Computed values

At the PBE level, RhCo2 [C2/m, no. 12] shows a volume of 12.2 Å³/atom.
At the PET-OMAD-S (machine-learned potential) level, HfSiO4 [P2, no. 3] (-1.5% uniaxial strain parallel to [010]) shows a volume of 18.5 Å³/atom. Measurements on unstrained HfSiO4 (I41/amd) find a volume of 10.73 Å³/atom (diffraction).
According to PET-OMAD-S (machine-learned potential), Ag2In2Si [Cm] has a volume of 19.6 Å³/atom.
According to r²SCAN, Pb2SnSe3 [P-3m1, no. 164] has a volume of 28.8 Å³/atom.
At the PET-OMat-S (machine-learned potential) level, PtNi3Si4 [Pm, no. 6] (-0.5% isotropic strain within the (001) plane) shows a volume of 12.9 Å³/atom.
According to PBEsol, TiZn [R-3m, no. 166] has a volume of 15.1 Å³/atom.
According to LDA, Zn3SiTe [Pmmm, no. 47] has a volume of 20.5 Å³/atom.
According to PW91, NbMoN2 [P-6m2] (+1% biaxial strain in the (0001) plane) has a volume of 10.7 Å³/atom.
According to PBEsol, Pd5GaAs [P4/mmm] (+1% uniaxial strain along [110]) has a volume of 15.2 Å³/atom.
According to MACE-MPA-0 (machine-learned potential), B2 TiRu [Pm-3m, no. 221] (at 4.5 GPa) has a volume of 14.3 Å³/atom. When TiRu (Pm-3m) at ambient pressure is measured, the volume is 14.47 Å³/atom (diffraction).
At the PET-OMAD-S (machine-learned potential) level, Hf2Ta5N7 [C2/m, no. 12] shows a volume of 10.7 Å³/atom.
According to PBE+D3(BJ), InGa3S4 [P3m1, no. 156] (-1.5% uniaxial strain parallel to [1-100]) has a volume of 22.5 Å³/atom.
At the PBEsol level, GaAlSb2 [P3m1, no. 156] shows a volume of 28.9 Å³/atom.
At the PET-MAD-S 1.6 (machine-learned potential) level, Pb5C3Ge2 [P3m1] shows a volume of 23.9 Å³/atom.
According to PBEsol, CdZnSi2O6 [R3, no. 146] has a volume of 9.8 Å³/atom.
At the RPBE level, Ba3GeTe4 [Pm-3m, no. 221] shows a volume of 42.7 Å³/atom.
At the PBE level, Ga4PAs2Sb [Pmm2, no. 25] shows a volume of 24.4 Å³/atom.
At the SevenNet-l3i5 (machine-learned potential) level, Ti2Sn [P63/mmc] shows a volume of 18.4 Å³/atom. Experiment gives it a volume of 17.81 Å³/atom (diffraction).
At the PBE+D3 level, Sn3SiC4 [P-43m, no. 215] (+1.6% isotropic strain within the (001) plane) shows a volume of 15.0 Å³/atom.
According to PBE, Ni2AlAs [Pmc21] (-1% biaxial strain in the (010) plane) has a volume of 13.5 Å³/atom.
At the PBEsol level, RbYCdN2 [P222, no. 16] (+1.2% isotropic strain within the (100) plane) shows a volume of 24.6 Å³/atom.
According to PBEsol, TiNiGe2Si2 [C2] (at 20 GPa) has a volume of 12.5 Å³/atom.
At the PBEsol level, K3ClI2 [P-3m1, no. 164] (+1.2% isotropic strain within the (11-20) plane) shows a volume of 39.0 Å³/atom.
At the PBE level, fluorite-type MgH2 shows a volume of 9.0 Å³/atom. Experimentally, MgH2 (P42/mnm) has a volume of 10.27 Å³/atom (diffraction).
According to PW91, vacancy-ordered double perovskite Cs2PbCl6 [Fm-3m, no. 225] (at 3 GPa) has a volume of 28.8 Å³/atom. Measurements on Cs2PbCl6 (Fm-3m) at ambient pressure find a volume of 31.38 Å³/atom (diffraction).
According to PBEsol, C15 ScAl2 [Fd-3m] (+0.75% uniaxial strain along [111]) has a volume of 17.8 Å³/atom.
According to PBE, Ta2NbCN2 [Imm2] (-1% biaxial strain in the (001) plane) has a volume of 11.6 Å³/atom.
According to PBEsol, TaNbCN [Pmm2, no. 25] has a volume of 11.0 Å³/atom.
According to PBEsol, Zr3TiO8 [P-4m2, no. 115] (at 2 GPa) has a volume of 10.6 Å³/atom.
According to MACE-MPA-0 (machine-learned potential), Hf2HF [P-4m2] (at 6 GPa) has a volume of 13.7 Å³/atom.
According to MACE-MPA-0 (machine-learned potential), TaVSe5 [I4mm, no. 107] has a volume of 37.4 Å³/atom.
At the PBE level, Mg2Zn5S6Se [R3m, no. 160] shows a volume of 21.5 Å³/atom.